crystal & space group & case & theory & remark & result & expt. \\
\hline
InAlS3 (indium aluminum sulfide) & Cm, No. 8 & -1% uniaxial strain along [010] & PBE+D3(BJ) & - & electron effective mass 0.41 m_e & - \\
TaTiSiGe & Pmmm, No. 47 & - & TPSS & doubtful: it includes the strain energy of another functional's geometry & formation energy -0.39 eV/atom & - \\
rock-salt LiCl & - & +1% biaxial strain in the (110) plane & r²SCAN & - & total energy per atom referenced to zero strain 0.705 meV atom⁻¹; ⟨σ_∥⟩ (tension positive) 0.755 GPa & - \\
FeNiO2 (iron nickel oxide) & P4/mmm, No. 123 & -2.25% biaxial strain in the (001) plane & GGA-PBE & - & volume per atom 9.7 A^3/atom & - \\
Mn-Fe-Pd-Ni compound MnFePd3Ni3 & P-4m2, No. 115 & - & GGA-PBE & - & formation energy -0.10 eV/atom & - \\
double perovskite Pb2ScSbO6 & - & +4.5% biaxial strain in the (001) plane & GGA-PBEsol & - & total energy per atom referenced to zero strain 45.56 meV atom⁻¹; ⟨σ_∥⟩ (tension positive) 11.29 GPa & - \\
MnFeV4O12 & C2 & - & r²SCAN & - & calculated gap between occupied and unoccupied bands at the sampled k-points (may overestimate the band gap, reported as 0 below 0.1 eV) 0.39 eV & - \\
Ti-Mo compound TiMo7 & C2/m, No. 12 & -3% uniaxial strain along [001] & r²SCAN & - & density of states within about 0.2 eV of the Fermi energy 0.478 states/eV per atom; σ (uniaxial, tension positive) -8.282 GPa & - \\
V3Re2C & P4132 & - & GGA-PBE & - & formation energy -0.19 eV/atom & - \\
ordered PbS0.5Te0.5 & R-3m, No. 166 & - & LDA & - & volume per atom 28.3 A^3/atom & - \\
CdCuO2 & P3m1 & +0.8% uniaxial strain along [0001] & GGA-PBEsol & - & volume per atom 13.5 A^3/atom & - \\
Ni3SO6 & R3, No. 146 & - & r²SCAN & not the ground state & volume per atom 9.1 A^3/atom & - \\
Lu2CoRu5B4 (lutetium cobalt ruthenium boride) & Cmmm, No. 65 & -1% biaxial strain in the (010) plane & GGA-PBEsol & - & maximum distance from Co to its first-shell neighbors 2.087 Å; ε_⊥ (normal to the (010) plane) 0.949 % & - \\
CrH2 & Fm-3m & - & GGA-PBE & not the ground state & formation energy 0.06 eV/atom & - \\
Zr5VN6 (zirconium vanadium nitride) & C2/m, No. 12 & - & GGA-PBE & - & magnetic moment 0.13 μB/atom & - \\
GaSe & - & sheet, -0.8% uniaxial strain along a shortest lattice vector & GGA-PBEsol & - & E_vac − E_CBM 3.72 eV & - \\
ZB InP & - & +1.5% biaxial strain in the (001) plane & PBE+D3(BJ) & without LO-TO splitting & highest Γ-point phonon frequency 292 cm-1 & unstrained InP (zinc blende (B3), F-43m): highest zone-centre phonon 306.9 cm⁻¹ (confocal micro-Raman) \\
InGa2P3 & Imm2 & - & GGA-PBEsol & - & volume per atom 21.7 A^3/atom & - \\
cubic Cs3Sb & Fm-3m & +2.4% biaxial strain in the (110) plane & GGA-PBE & - & D_calc 4.090 g/cc; average distance from each atom to its closest neighbor 4.036 Å; smallest first-neighbour distance of antimony 4.028 Å; maximum distance from Sb to its first-shell neighbors 4.162 Å; ε_⊥ (normal to the (110) plane) -1.355 % & unstrained Cs3Sb (cubic, Fm-3m): density 4.4 g/cm³ \\
ordered W0.5Mo0.5N & Pmm2, No. 25 & +3% biaxial strain in the (001) plane, other dimensions held & GGA-PBE & - & average distance from each atom to its closest neighbor 2.213 Å; smallest first-neighbour distance of nitrogen 2.177 Å; maximum distance from N to its first-shell neighbors 2.280 Å & - \\
ScAs (scandium arsenide) & Fm-3m, No. 225 & on the lattice of ScS & GGA-PBEsol & - & density of states within about 0.2 eV of the Fermi energy 0.138 states/eV per atom & - \\
ordered Sn0.75Si0.25O2 & R-3, No. 148 & +3% uniaxial strain along [11-20], other dimensions held & MACE-MPA-0 (machine-learned potential) & - & total energy per atom referenced to zero strain 11.24 meV atom⁻¹; σ (uniaxial, tension positive) 11.13 GPa & - \\
Gd2NiCu4B4 (gadolinium nickel copper boride) & C2/m, No. 12 & - & PBE+U & - & formation energy -0.21 eV/atom & - \\
CuPt-ordered Ga0.5Al0.5As & R3m, No. 160 & +2.4% biaxial strain in the (0001) plane & HSE06@PBE & - & calculated bandgap energy 0.85 eV & - \\
HgTe (mercury telluride) & F-43m, No. 216 & - & LDA & - & polycrystalline longitudinal elastic wave velocity v_l 2.871 km s⁻¹; transverse wave speed c_T in a polycrystalline solid 1.351 km s⁻¹; Debye temperature Θ_D from the average sound velocity 140.9 K & longitudinal speed of sound 2.76 km/s (298 K), Debye temperature 147.5 K (calorimetric, limit T to 0 K) \\
WS2 (tungsten sulfide) & - & 2D sheet & r²SCAN & - & electron work function 5.01 eV & - \\
In2PI & P-6m2, No. 187 & at 4 GPa & LDA & - & volume per atom 28.4 A^3/atom & - \\
SiSnO4 & Cmmm & - & GGA-PBE & without LO-TO splitting & highest Γ-point phonon frequency 802 cm-1 & - \\
In3NSb2 & P3m1, No. 156 & - & PET-MAD-S 1.6 (machine-learned potential) & - & volume per atom 27.8 A^3/atom & - \\
C7Sn & Cm, No. 8 & - & GFN1-xTB (tight binding) & doubtful: it relaxed to a cell whose proportions differ from the given one's by over 8% & Debye temperature Θ_D from the average sound velocity 650.9 K & - \\
ordered In0.4Ga0.4Al0.2N & R-3m, No. 166 & - & GGA-PBEsol & doubtful & orientationally averaged effective hole mass (harmonic average) 0.638 m_e & - \\
simple cubic Sb & - & at 6 GPa & r²SCAN & - & density of states within about 0.2 eV of the Fermi energy 0.428 states/eV per atom; mean Fermi speed 16.68 10⁵ m/s & - \\